{"compound": "BiYC3N6", "space_group": "Cm, no. 8", "method": "GGA-PBEsol", "volume per atom [Å³ per atom]": 13.1}
{"compound": "In4C3", "space_group": "R-3m, no. 166", "system": "uniaxial strain ε = +1.5% along [11-20]", "method": "GGA-PBEsol", "computed bandgap [eV]": 0.00}
{"compound": "MnAgNaTe2", "space_group": "Cm, no. 8", "system": "1.5 GPa", "method": "r²SCAN", "CBM effective mass [m₀]": 1.07}
{"compound": "Co8AgNiPt2", "space_group": "P2/m, no. 10", "method": "GGA-PBEsol", "ΔH_f [eV/atom]": 0.08}
{"compound": "ZnPtHfMg", "space_group": "P4_2/mmc, no. 131", "system": "(001)-plane biaxial strain: +2.4%", "method": "HSE", "density of states within about 0.2 eV of the Fermi energy [states/eV per atom]": 0.307, "strain energy E_s [meV per atom]": 13.18, "average in-plane stress (tensile positive) [GPa]": 5.149}
{"compound": "orthorhombic barium titanium oxide", "method": "HSE", "remark": "doubtful", "harmonic mean of the directional hole effective masses [m₀]": 1.201}
{"compound": "ordered Sr0.5Ca1.5IrAgN", "space_group": "Pmma, no. 51", "method": "r²SCAN", "density of states within about 0.4 eV of the Fermi energy [states/eV per atom]": 0.367, "ΔE vs. Fmmm order [meV per atom]": -5.678}
{"compound": "CrFCl2", "space_group": "Immm, no. 71", "system": "(001)-plane biaxial strain: +1%", "method": "r²SCAN+rVV10", "magnetic moment [μB/atom]": 0.75}
{"compound": "Ag2AuPdSi6", "space_group": "P2, no. 3", "method": "SCAN", "remark": "doubtful: it includes the strain energy of another functional's geometry", "ΔH_f [eV/atom]": 0.17}
{"compound": "NiPt5Fe4", "space_group": "P4/mmm, no. 123", "system": "6 GPa", "method": "r²SCAN", "magnetic moment [μB/atom]": 1.53}
{"compound": "elemental fluorine", "space_group": "I4/m, no. 87", "system": "2 GPa", "method": "vdW-DF-cx", "computed bandgap [eV]": 2.31}
{"compound": "NiW4", "space_group": "I4/m, no. 87", "method": "PBEsol+DMFT", "largest paramagnetic-state d-shell local moment at long times [μB]": 0.108, "largest instantaneous d-shell magnetic moment [μB]": 1.082, "quasiparticle mass renormalisation": 1.109}
{"compound": "MgCd2SSe2", "space_group": "P-3m1, no. 164", "method": "PET-OMAD-S (machine-learned potential)", "elastic tensor component C44 [GPa]": 37.01, "ν (Hill average)": 0.285, "aggregate compressional wave velocity V_P [km s⁻¹]": 4.423, "polycrystalline transverse sound velocity [km s⁻¹]": 2.426, "Debye temperature from elastic wave velocities [K]": 292.8}
{"compound": "Ni7Mo", "space_group": "Fm-3m, no. 225", "system": "(001)-plane biaxial strain: -3%", "method": "r²SCAN", "density of states within about 0.2 eV of the Fermi energy [states/eV per atom]": 1.003, "degree of spin polarisation around E_F [%]": -31.59, "maximum site-projected spin moment [μB]": 0.879, "strain energy E_s [meV per atom]": 18.18, "average in-plane stress (tensile positive) [GPa]": -9.317}
{"compound": "AlCuF6", "space_group": "R-3, no. 148", "method": "HSE", "maximum site-projected spin moment [μB]": 1.274}
{"compound": "PbCuMn2", "space_group": "F-43m, no. 216", "method": "LDA", "magnetic moment [μB/atom]": 0.12}
{"compound": "iron disilicide", "space_group": "I4/mmm, no. 139", "method": "MACE-MPA-0 (machine-learned potential)", "remark": "doubtful: the cell is unstable against strain in DFT", "modulus of rigidity (Hill average) [GPa]": 52.16, "VRH Young's modulus [GPa]": 141.3, "ν (Hill average)": 0.354, "aggregate compressional wave velocity V_P [km s⁻¹]": 6.408, "polycrystalline transverse sound velocity [km s⁻¹]": 3.046, "Debye temperature from elastic wave velocities [K]": 458.3, "lab value": "FeSi2 (Cmce): Young's modulus = 205 GPa, Debye temperature = 630 K (0 K, calorimetric, heat capacity)"}
{"compound": "ordered Sr0.75Ca0.25O", "space_group": "Cmmm, no. 65", "method": "GGA-PBEsol", "polycrystalline transverse sound velocity [km s⁻¹]": 3.648, "Debye temperature from elastic wave velocities [K]": 476.7}
{"compound": "Ag3Ca4Ge", "space_group": "R-3m, no. 166", "system": "uniaxial strain ε = -1.6% along [11-20]", "method": "GGA-PBEsol", "volume per atom [Å³ per atom]": 23.6}
{"compound": "BiPbSe2F", "space_group": "P4/nmm, no. 129", "system": "fixed BaBiSe2F cell", "method": "HSE", "lowest photon energy hν with α ≥ 10 μm⁻¹ [eV]": 1.568, "reflectivity at 589 nm [%]": 41.84, "real part of the complex refractive index at 589 nm": 4.243, "k at 589 nm": 1.301, "real part of the complex refractive index at 193 nm": 1.383, "k at 193 nm": 1.773}
{"compound": "TiZrThO6", "space_group": "Cm, no. 8", "method": "HSE06+BSE", "remark": "doubtful", "binding energy of the lowest Q = 0 exciton [eV]": 0.884, "lowest optically allowed excitonic transition energy [eV]": 4.244, "refractive index n at 589 nm with electron-hole interaction": 2.216}
{"compound": "Al5InAsSb5", "space_group": "P3m1, no. 156", "method": "GGA-PBEsol", "volume per atom [Å³ per atom]": 29.1}
{"compound": "CdCl2-type cobalt dichloride", "method": "r²SCAN+rVV10", "modulus of rigidity (Hill average) [GPa]": 14.32, "VRH Young's modulus [GPa]": 37.07, "elastic tensor component C11 [GPa]": 83.89, "elastic tensor component C12 [GPa]": 31.86, "elastic tensor component C13 [GPa]": 11.42, "elastic tensor component C33 [GPa]": 32.00}
{"compound": "PdMn3Ti4", "space_group": "P4/mmm, no. 123", "system": "uniaxial strain ε = +1.6% along [110]", "method": "TASK", "remark": "doubtful", "magnetic moment [μB/atom]": 0.43}
{"compound": "C14H22CuN4", "space_group": "P-1, no. 2", "method": "HSE06+D3(BJ)", "remark": "doubtful: the cell isn't fully relaxed", "computed bandgap [eV]": 3.22}
{"compound": "thortveitite-type magnesium diarsenate", "method": "r²SCAN", "ρ [g/cc]": 3.971, "mean nearest-neighbor separation [Å]": 1.752, "unit-cell edge length a [Å]": 6.530, "b-axis lattice constant [Å]": 8.537, "lattice parameter c [Å]": 4.783, "cell angle beta (conventional cell) [°]": 103.2, "lab value": "density = 3.982 g/cm³ (thortveitite type, directly measured density), a = 6.567, b = 8.524, c = 4.739 Å (X-ray diffraction, on the paper's own axes)"}
{"compound": "AgNi2VS4", "space_group": "P-42m", "method": "MACE-MPA-0 (machine-learned potential)", "ΔH_f [eV/atom]": -0.52}
{"compound": "Al9Fe2", "space_group": "P2_1/c, no. 14", "method": "GGA-PBEsol", "density of states within about 0.4 eV of the Fermi energy [states/eV per atom]": 0.473}
{"compound": "Sn2Sc2Ba2O", "space_group": "I4/mmm, no. 139", "method": "r²SCAN", "reflectivity at 589 nm [%]": 39.19, "k at 589 nm": 1.872, "real part of the complex refractive index at 193 nm": 1.273, "k at 193 nm": 1.679}
{"compound": "ordered ZrS0.2Se1.8", "space_group": "P3m1, no. 156", "method": "rVV10", "remark": "doubtful: the gap is so narrow that the bands may be inverted", "harmonic mean of the directional hole effective masses [m₀]": 0.474}
{"compound": "SnGaFe4Os2", "space_group": "Amm2, no. 38", "system": "(010)-plane biaxial strain: +2.4%", "method": "GGA-PBEsol", "unit-cell edge length a [Å]": 4.379, "b-axis lattice constant [Å]": 5.252, "lattice parameter c [Å]": 9.556, "ρ [g/cc]": 11.97, "mean nearest-neighbor separation [Å]": 2.525, "shortest Os–neighbor distance in the first coordination shell [Å]": 2.591}
{"compound": "Ni9Co2As", "space_group": "P4/mmm, no. 123", "system": "(001)-plane biaxial strain: -2.4%", "method": "GGA-PBEsol", "unit-cell edge length a [Å]": 3.403, "lattice parameter c [Å]": 10.78, "ρ [g/cc]": 9.590, "mean nearest-neighbor separation [Å]": 2.406, "shortest Co–neighbor distance in the first coordination shell [Å]": 2.406, "longest center-to-vertex distance in the Co coordination polyhedron [Å]": 2.452}